SmBO3 (space group C2/c) by hybrid DFT (HSE06) => average volume per atom 12.8 A^3/atom [measured: SmBO3 (P1): volume = 11.80 Å³/atom (diffraction)]
hexagonal YCu3Al2 (space group P6/mmm, No. 191) by DFT (r2SCAN) => average volume per atom 15.7 A^3/atom
Zr3In (space group Pmma) by DFT (r2SCAN) => average volume per atom 22.4 A^3/atom [measured: Zr3In (Pm-3m): volume = 22.18 Å³/atom (diffraction)]
rhombohedral Ca6Ni16Si7 (space group R3m, No. 160) by DFT (r2SCAN) => average volume per atom 14.3 A^3/atom